DFT results

crystal & symmetry & functional & remark & result & measured \\
\hline
CePtZn & Pnma & DFT-r2SCAN & the magnetic order is undecided & max. atomic moment 0.90 μ_B; magnetisation μ_0M 0.19 T; magnitude of the spin polarisation P at the Fermi energy 50 %; FM stabilisation energy against the most favourable competing order 0.0 meV per magnetic atom & - \\
TaSe7F48 & R-3 & HSE06+D3 & the magnetic order is undecided & max. atomic moment 0.17 μ_B; magnetisation μ_0M 0.01 T & - \\
Ba2AlCr2F11 & P3_2 & r2SCAN+U & - & max. atomic moment 3.07 μ_B; magnetisation μ_0M 0.00 T; FM stabilisation energy against the most favourable competing order -8 meV per magnetic atom & - \\
Mn7V5O16 & P-1 & r2SCAN+U & the magnetic order is undecided & max. atomic moment 4.16 μ_B; magnetisation μ_0M 0.26 T; FM stabilisation energy against the most favourable competing order -12 meV per magnetic atom & - \\
CoCr2Se4 & C2/m & DFT-r2SCAN & - & max. atomic moment 2.81 μ_B; magnetisation μ_0M 0.00 T; FM stabilisation energy against the most favourable competing order -44 meV per magnetic atom & - \\
Sc2Zr & C2/m & r2SCAN+rVV10 & the magnetic order is undecided & max. atomic moment 0.23 μ_B; magnetisation μ_0M 0.10 T; magnitude of the spin polarisation P at the Fermi energy 29 %; FM stabilisation energy against the most favourable competing order 1 meV per magnetic atom & - \\
RhBe16Sn15As32 & P2 & DFT-r2SCAN & - & max. atomic moment 0.25 μ_B; magnetisation μ_0M 0.00 T; FM stabilisation energy against the most favourable competing order -20 meV per magnetic atom & - \\
OsMo7Se16 & P1 & r2SCAN+rVV10 & - & max. atomic moment 0.51 μ_B; magnetisation μ_0M 0.00 T; FM stabilisation energy against the most favourable competing order -5 meV per magnetic atom & - \\
cubic V3Si & - & r2SCAN+rVV10 & the magnetic order is undecided & max. atomic moment 0.18 μ_B; magnetisation μ_0M 0.17 T; magnitude of the spin polarisation P at the Fermi energy 32 %; FM stabilisation energy against the most favourable competing order 4 meV per magnetic atom & - \\
orthorhombic perovskite TbFeO3 & - & r2SCAN+U & 4f moments left out & max. atomic moment 3.93 μ_B; magnetisation μ_0M 0.00 T; FM stabilisation energy against the most favourable competing order -210 meV per magnetic atom & ordered moment = 8.6 μB (for Tb, 1.5 K), saturation magnetisation = 0.0137 T (orthoferrite, weak net moment) \\
Bi2MgMnO6 & R3 & r2SCAN+U & - & max. atomic moment 2.59 μ_B; magnetisation μ_0M 0.00 T; FM stabilisation energy against the most favourable competing order -2 meV per magnetic atom & - \\
Co3Ga2Ge & Cmmm & DFT-r2SCAN & - & max. atomic moment 0.76 μ_B; magnetisation μ_0M 0.32 T; magnitude of the spin polarisation P at the Fermi energy 24 %; FM stabilisation energy against the most favourable competing order 18 meV per magnetic atom & - \\
LuWO4 & Cmmm & r2SCAN+U & - & max. atomic moment 0.44 μ_B; magnetisation μ_0M 0.00 T; FM stabilisation energy against the most favourable competing order -1 meV per magnetic atom & - \\
Co-åkermanite (Ca2CoSi2O7) & - & DFT-r2SCAN & - & max. atomic moment 2.44 μ_B; magnetisation μ_0M 0.00 T; FM stabilisation energy against the most favourable competing order -6 meV per magnetic atom & ordered moment = 3.1 μB (melilite (averaged tetragonal structure), single crystal, for Co, 2 K, single-crystal neutron diffraction) \\
LiNiFeO4 & P-1 & DFT-r2SCAN & - & max. atomic moment 2.97 μ_B; magnetisation μ_0M 0.00 T; FM stabilisation energy against the most favourable competing order -103 meV per magnetic atom & - \\
Ni5Si & P4/mmm & DFT-r2SCAN & the magnetic order is undecided & max. atomic moment 0.91 μ_B; magnetisation μ_0M 0.38 T; magnitude of the spin polarisation P at the Fermi energy 76 %; FM stabilisation energy against the most favourable competing order 3 meV per magnetic atom & - \\